Crystal	Symmetry	experiment	Method	V/N [A^3/atom]
SrNb2O6	P-3c1	SrNb2O6 (P21/c): volume 13.18 Å³/atom (diffraction)	r²SCAN	15
PdTl	P63/mmc	-	r²SCAN	22
Ti2NbB6	P6/mmm	-	r²SCAN	9
Ag3F2	C2/m	-	HSE	17